marcasite-type FeSe₂ was studied in PBE0, where its stiffness matrix element C33 equals 215 GPa, its stiffness matrix element C44 equals 75.5 GPa and its stiffness matrix element C66 equals 117 GPa. ferrosilite (FeSiO₃) (Pbca) was studied in HSEsol, where its stiffness matrix element C33 equals 136 GPa, its stiffness matrix element C44 equals 53.3 GPa and its stiffness matrix element C66 equals 62.2 GPa. When Mg2Ge (Fm-3m) is measured, the C44 is 46.5 GPa (sound velocities). cubic Mg₂Ge was studied in MS2, where its stiffness matrix element C33 equals 119 GPa, its stiffness matrix element C44 equals 46.9 GPa and its stiffness matrix element C66 equals 46.9 GPa. AlB2-type TaB₂ (P6/mmm) was studied in rVV10, where its stiffness matrix element C33 equals 423 GPa, its stiffness matrix element C44 equals 206 GPa and its stiffness matrix element C66 equals 223 GPa.